YNbSe<sub>2</sub>Te<sub>2</sub> [P-6m2]
functional: rev-vdW-DF2
volume: 27.1 Å³ per atom

V<sub>3</sub>Fe<sub>2</sub>CoSn<sub>3</sub> [P-62c]
functional: DFT-PBE
largest spin moment on one atom: 1.690 μB

Sc<sub>2</sub>InN<sub>3</sub> [I4/mmm], +1.5% uniaxial strain along [110], other dimensions held
functional: MACE-MPA-0+D3(BJ) (machine-learned potential)
energy relative to the unstrained cell: 2.679 meV/atom
uniaxial stress, positive in tension: 4.730 GPa

ordered GaSe<sub>0.25</sub>S<sub>0.75</sub> [P3m1], -0.8% biaxial strain in the (0001) plane
functional: PBE+D3
remark: doubtful
mean electron effective mass: 0.56 electron masses

Sc<sub>4</sub>Mn<sub>7</sub>Al [P-3m1], -3% uniaxial strain along [11-20]
functional: DFT (LDA)
density of states within about 0.4 eV of the Fermi level: 1.112 states/eV per atom

ScNbO4 [P-4m2]
functional: BLYP
volume: 11.2 Å³ per atom

Ga<sub>3</sub>ScO<sub>6</sub> [R-3], R-3 order with 29% unlike pairs
functional: GFN1-xTB (tight binding)
volume: 10.2 Å³ per atom

AsVSe<sub>4</sub> [P-6m2], on the lattice of SbVSe4
functional: optB88-vdW
density of states within about 0.2 eV of the Fermi level: 0.412 states/eV per atom
spin polarisation near the Fermi level: -21.06 %
largest spin moment on one atom: 1.015 μB

ordered Hf<sub>0.5</sub>Zr<sub>0.5</sub>O<sub>2</sub> [P-4m2], -2% uniaxial strain along [100]
functional: PET-OMAD-S (machine-learned potential)
energy relative to the unstrained cell: 3.452 meV/atom
uniaxial stress, positive in tension: -5.073 GPa

Ge<sub>2</sub>In<sub>2</sub>S<sub>5</sub>, free-standing 2D crystal
functional: DFT-r2SCAN
mean distance to the nearest neighbour: 2.613 Å
height between the outermost atoms: 12.18 Å
lattice constant a: 3.823 Å
mean distance from the In site to its 6 nearest neighbours: 2.681 Å

lead(II) iodide [Cmce]
functional: rev-vdW-DF2
calculated smallest direct gap: 2.164 eV
lab value: PbI2 (P-3m1): band gap = 2.6 eV (300 K)

Ga5AlN6 [P31m], +1.5% biaxial strain in the (0001) plane
functional: DFT-PBEsol
volume: 11.5 Å³ per atom

Ba<sub>2</sub>SnTiO<sub>6</sub> [P4/mmm], +3% uniaxial strain along [100]
functional: DFT-PBE
mean electron effective mass: 0.28 electron masses

orthorhombic tridymite (silicon dioxide) [C222<sub>1</sub>], -1% uniaxial strain along [001]
functional: Tersoff (force field)
volume: 15.6 Å³ per atom
lab value: unstrained SiO2 (C2221): volume = 15.08 Å³/atom (diffraction)

Fe<sub>7</sub>Ni [Im-3m], +1.5% uniaxial strain along [110]
functional: DFT-PBE
density of states within about 0.2 eV of the Fermi level: 0.962 states/eV per atom
spin polarisation near the Fermi level: -25.54 %
largest spin moment on one atom: 2.561 μB
energy relative to the unstrained cell: 1.509 meV/atom
uniaxial stress, positive in tension: 3.017 GPa

ordered Ge<sub>2.5</sub>Si<sub>0.5</sub>N<sub>4</sub> [R-3m], -2.4% uniaxial strain along [1-100]
functional: PET-OMAD-S+D3(BJ) (machine-learned potential)
volume: 9.4 Å³ per atom